tetragonal BTO, -1.2% uniaxial strain along [110] / DFT (PBEsol) (remark: without LO-TO splitting) / top optical phonon: 522 cm-1; vs expt.: unstrained BaTiO3 (P4mm): highest zone-centre phonon 515 cm⁻¹ (single crystal, Raman)
Li2ZnGeO4 (lithium zinc germanate) (I-42m) / HSE06 hybrid DFT / mean electron mass: 0.39 m_e